First-principles data

Calculations on TiTaN2 in #174 with SevenNet-0 (machine-learned potential) yield an average volume per atom of 11.0 Å3/atom.
With DFT-PBEsol, we obtain for ZrHfC2 in #166 (-1.2% (0001) biaxial strain) an average volume per atom of 12.3 Å3/atom.
Calculations on Ni3PtSi4 in #36 with DFT-PBE yield an average volume per atom of 13.1 Å3/atom.
Calculations on Pb2TiSnO6 in Pmm2 (+2.4% biaxial strain in the (001) plane) with SevenNet-0 (machine-learned potential) yield an average volume per atom of 14.0 Å3/atom.
With RPBE, we obtain for SnGeSi4 in P3m1 an average volume per atom of 23.9 Å3/atom.
With RPBE, we obtain for BaLaFe2O6 in Fm-3m (spins alternating (111) planes) an average volume per atom of 12.6 Å3/atom.
Calculations on LuF3 in P-3m1 (+2.4% biaxial strain in the (0001) plane) with PET-MAD-S 1.6 (machine-learned potential) yield an average volume per atom of 14.4 Å3/atom.
With DFT-PBEsol, we obtain for CuSi4 in #68 an average volume per atom of 14.3 Å3/atom.
With DFT-PBE, we obtain for SnSi2CGe2 in #156 an average volume per atom of 20.0 Å3/atom.
Calculations on PdMn in #12 (at 3 GPa) with PET-OMat-S (machine-learned potential) (remark: doubtful: it relaxed to a cell whose proportions differ from the given one's by over 8%) yield an average volume per atom of 14.7 Å3/atom. In the lab, PdMn (P4/mmm) at ambient pressure shows a volume of 14.84 Å³/atom (diffraction).
With DFT-PBEsol, we obtain for AuScO2 in #166 (at 10 GPa) an average volume per atom of 12.7 Å3/atom.
With SevenNet-0 (machine-learned potential), we obtain for Al5P2As2Sb in #160 an average volume per atom of 23.4 Å3/atom.
Calculations on SnSSe in #186 with DFT (LDA) yield an average volume per atom of 23.0 Å3/atom.
With MACE-MPA-0 (machine-learned potential), we obtain for Mo2CeCSi2 in #123 (+0.5% (110) biaxial strain) an average volume per atom of 16.3 Å3/atom.
With DFT-PBEsol, we obtain for rock-salt GeS in #225 (at 10 GPa) an average volume per atom of 17.0 Å3/atom. Measurements on GeS (Pnma) at ambient pressure find a volume of 20.48 Å³/atom (diffraction).
With PET-OMat-S (machine-learned potential), we obtain for In3AsSb2 in #44 (at 4 GPa) an average volume per atom of 31.4 Å3/atom.
With DFT-PBE, we obtain for SnCu2GeO6 in #146 an average volume per atom of 11.0 Å3/atom.
Calculations on matlockite-type BaFCl with DFT-PBEsol yield an average volume per atom of 22.8 Å3/atom. Measurements on it find a volume of 23.56 Å³/atom (diffraction).
Calculations on TiZrBa2O6 in #123 (+3% uniaxial deformation along [001]) with DFT (r2SCAN) yield an average volume per atom of 14.1 Å3/atom.
Calculations on TiZr2HfSi4 in #6 (-2% uniaxial deformation along [001]) with PET-OMat-S (machine-learned potential) yield an average volume per atom of 16.8 Å3/atom.
Calculations on Ba2Si in Fm-3m (+1.5% biaxial strain in the (001) plane) with DFT-PBE yield an average volume per atom of 43.8 Å3/atom.
With EAM (force field), we obtain for Mo6WTa in #6 (+1% (001) biaxial strain) an average volume per atom of 16.1 Å3/atom.
Calculations on NbTaO5 in #6 with DFT (r2SCAN) yield an average volume per atom of 13.8 Å3/atom.
Calculations on Cd3Cs2N2S in #191 with PET-OMat-S (machine-learned potential) yield an average volume per atom of 38.1 Å3/atom.